First-principles data

NNb4 (Pm-3m) by BLYP -> near-Fermi-level density of states (DOS, window half-width ≈ 0.2 eV) 1.097 states/eV per atom
Nb2CoAl (F-43m) by LDA -> near-Fermi-level density of states (DOS, window half-width ≈ 0.2 eV) 1.721 states/eV per atom, ⟨vF⟩ 2.047 10⁵ m/s, maximum spin magnetic moment on a single atom 0.000 Bohr magnetons
Pd4Al3Si (R3), on the lattice of Pd4Ga3Si by PBE -> near-Fermi-level density of states (DOS, window half-width ≈ 0.2 eV) 0.210 states/eV per atom
SnGe (F-43m) by PW91 (remark: doubtful) -> near-Fermi-level density of states (DOS, window half-width ≈ 0.2 eV) 0.060 states/eV per atom
AgIrMo4Pt2 (Pmm2), +1.5% biaxial strain in the (001) plane, other dimensions held by PBE -> near-Fermi-level density of states (DOS, window half-width ≈ 0.2 eV) 0.776 states/eV per atom, strain-induced change in total energy 12.73 meV per atom, average in-plane stress (tensile positive) 8.564 GPa
Hf2Zr2TiN5 (I4mm), +3.6% shear strain between [001] and [110] by PBE -> near-Fermi-level density of states (DOS, window half-width ≈ 0.2 eV) 0.345 states/eV per atom
hcp Nb (P63/mmc) by LDA -> near-Fermi-level density of states (DOS, window half-width ≈ 0.2 eV) 1.332 states/eV per atom, ⟨vF⟩ 4.951 10⁵ m/s
Cu3Se2 (Cmm2), -3.6% biaxial strain in the (001) plane, other dimensions held by SCAN -> near-Fermi-level density of states (DOS, window half-width ≈ 0.2 eV) 0.769 states/eV per atom
B19 AuTi martensite by PBEsol -> near-Fermi-level density of states (DOS, window half-width ≈ 0.2 eV) 0.961 states/eV per atom, ⟨vF⟩ 2.847 10⁵ m/s, electron spin polarization in an energy window around EF 19.90 %, maximum spin magnetic moment on a single atom 0.520 Bohr magnetons; vs experiment: ordered moment = 0.15 μB (orthorhombic Pmma, for Ti, neutron diffraction)
HgLi4Na2Pb (P4/mmm), +0.8% biaxial strain in the (001) plane by BLYP -> near-Fermi-level density of states (DOS, window half-width ≈ 0.2 eV) 0.436 states/eV per atom, strain-induced change in total energy 0.305 meV per atom, average in-plane stress (tensile positive) 0.351 GPa
GaSi (Pm-3m) by LDA (remark: doubtful) -> near-Fermi-level density of states (DOS, window half-width ≈ 0.2 eV) 0.442 states/eV per atom
rock-salt SSc (Fm-3m) by PBE -> near-Fermi-level density of states (DOS, window half-width ≈ 0.2 eV) 0.546 states/eV per atom, ⟨vF⟩ 7.125 10⁵ m/s, polycrystalline shear modulus in the Voigt-Reuss-Hill approximation 53.20 GPa, E_VRH 135.6 GPa, stiffness matrix element C11 237.3 GPa, stiffness matrix element C12 31.80 GPa
AuIn3 (I4/mmm) by PBEsol -> near-Fermi-level density of states (DOS, window half-width ≈ 0.2 eV) 0.455 states/eV per atom, ⟨vF⟩ 12.64 10⁵ m/s
Ga2Zr3 (P4/mbm), +3% shear strain between [100] and [001] by PBEsol -> near-Fermi-level density of states (DOS, window half-width ≈ 0.2 eV) 1.076 states/eV per atom, strain-induced change in total energy 4.857 meV per atom, shear stress τ 2.670 GPa
CN2Ru6 (P312) by r²SCAN -> near-Fermi-level density of states (DOS, window half-width ≈ 0.2 eV) 0.918 states/eV per atom
ordered Hf0.5Ti0.5Ge0.5Si1.5 (C2) by PBEsol -> near-Fermi-level density of states (DOS, window half-width ≈ 0.2 eV) 0.346 states/eV per atom
NTi, +0.8% uniaxial strain along [001] by PBEsol -> near-Fermi-level density of states (DOS, window half-width ≈ 0.2 eV) 0.407 states/eV per atom, ⟨vF⟩ 7.262 10⁵ m/s, strain-induced change in total energy 1.097 meV per atom, stress along the uniaxial loading direction (positive for tension) 4.804 GPa
Ge2IrMo (P21) by MS2 -> near-Fermi-level density of states (DOS, window half-width ≈ 0.2 eV) 0.617 states/eV per atom
HfN2V (P4/mmm) by PBEsol -> near-Fermi-level density of states (DOS, window half-width ≈ 0.2 eV) 0.727 states/eV per atom, ⟨vF⟩ 4.278 10⁵ m/s
Co3NiPbSi (P3m1), -1.5% uniaxial strain along [0001], other dimensions held by PBE -> near-Fermi-level density of states (DOS, window half-width ≈ 0.2 eV) 1.199 states/eV per atom, electron spin polarization in an energy window around EF -43.56 %, maximum spin magnetic moment on a single atom 0.827 Bohr magnetons
Pt (Fm-3m) by AM05 -> near-Fermi-level density of states (DOS, window half-width ≈ 0.2 eV) 1.749 states/eV per atom, ⟨vF⟩ 4.415 10⁵ m/s
ordered IrPdGe0.5Si0.5 (P3m1), +1.5% biaxial strain in the (10-10) plane by PBE -> near-Fermi-level density of states (DOS, window half-width ≈ 0.2 eV) 0.555 states/eV per atom, strain-induced change in total energy 3.058 meV per atom, average in-plane stress (tensile positive) 2.242 GPa
CoGeIrSi (P21) by LDA (remark: doubtful) -> near-Fermi-level density of states (DOS, window half-width ≈ 0.2 eV) 0.267 states/eV per atom
HfTiSe4 (C2/m), -2.25% biaxial strain in the (001) plane by PBE+D3(BJ) -> near-Fermi-level density of states (DOS, window half-width ≈ 0.2 eV) 0.216 states/eV per atom, strain-induced change in total energy 6.136 meV per atom, average in-plane stress (tensile positive) -1.961 GPa
CHfSiTi (R3m), +4.5% biaxial strain in the (0001) plane, other dimensions held by SCAN -> near-Fermi-level density of states (DOS, window half-width ≈ 0.2 eV) 0.471 states/eV per atom, ⟨vF⟩ 4.607 10⁵ m/s
TiTaAl6 (Cmmm) by PW91 -> near-Fermi-level density of states (DOS, window half-width ≈ 0.2 eV) 0.288 states/eV per atom
ordered Ta0.5Nb0.5N (Imm2) by PBEsol -> near-Fermi-level density of states (DOS, window half-width ≈ 0.2 eV) 0.081 states/eV per atom
purple plague (Al2Au) (Fm-3m) by WC -> near-Fermi-level density of states (DOS, window half-width ≈ 0.2 eV) 0.307 states/eV per atom, ⟨vF⟩ 10.94 10⁵ m/s
CdSnN2 (R3m) by PBE -> near-Fermi-level density of states (DOS, window half-width ≈ 0.2 eV) 0.171 states/eV per atom, ⟨vF⟩ 1.863 10⁵ m/s
ordered Ta0.25Nb0.75 (Fm-3m) by PBE -> near-Fermi-level density of states (DOS, window half-width ≈ 0.2 eV) 1.416 states/eV per atom, ⟨vF⟩ 5.402 10⁵ m/s
CW2 (P-31m) by LDA -> near-Fermi-level density of states (DOS, window half-width ≈ 0.2 eV) 0.586 states/eV per atom
AgRe2Zn (P4/mmm) by r²SCAN+rVV10 -> near-Fermi-level density of states (DOS, window half-width ≈ 0.2 eV) 0.718 states/eV per atom, ⟨vF⟩ 5.478 10⁵ m/s